DFT results

1. HgCdI4 [P-4m2, No. 115]: DFT-r2SCAN mean electron mass 0.30 electron masses
2. CuRhO2 [R-3m, No. 166], temperature: 300: Boltzmann equation in PET-MAD (on a structure that the potential relaxed and DFT didn't) free path beyond which half of the heat is carried at 300 K by the Boltzmann equation in a learned potential 61.7 nm
3. AcTc4Si2 [Cmmm, No. 65]: PBEsol with the coupling to phonons Sommerfeld coefficient γ 21.94 mJ/(mol K²)
4. LiHoIn2 [Cmcm, No. 63]: DFT-r2SCAN resistivity at 300 K 28.6 μΩ cm
5. LiBeSb [P63mc]: DFT-r2SCAN electronic permittivity by r2SCAN 11.72
6. BaPtH4 [P4/m, No. 83]: DFT-HSE06 calculated band gap 1.21 eV
7. TaSeS [R3m, No. 160]: r2SCAN, from the optical spectrum plasma energy of the free electrons 3.43 eV
8. pyrite-type OsS2 [Pa-3]: DFT-r2SCAN density 9.42 g/cm³, energy above competing phases -496 meV/atom, cohesive energy 5.17 eV/atom [experiment: density 9.47 g/cm³ (cubic), cohesive energy 5.11 eV per atom (heats of formation)]
9. B2 RhGa [Pm-3m]: DFT-r2SCAN volume 13.5 Å³ per atom [experiment: volume 13.55 Å³/atom (diffraction)]
10. Ge2TeS [Cm, No. 8]: rev-vdW-DF2 energy of formation -0.18 eV per atom
11. Mg2Zr2C [P-3m1, No. 164]: DFT-r2SCAN energy of formation -0.45 eV per atom
12. LiTlS [P4/nmm, No. 129]: DFT-r2SCAN electronic permittivity by r2SCAN 7.27
13. Li3Cu2Be [C2/m, No. 12]: anisotropic Eliashberg theory in PBEsol superconducting temperature by anisotropic Eliashberg theory 0.5 K
14. NaB2F7 [C2/c, No. 15]: r2SCAN, of the electrons alone, at long wavelengths birefringence 0.018, refractive index 1.284
15. GaAlCl4 [I4_1/a, No. 88]: r2SCAN+D4 volume 26.4 Å³ per atom
16. Ti2TaGe2 [Cmmm, No. 65]: DFT-r2SCAN energy of formation -0.61 eV per atom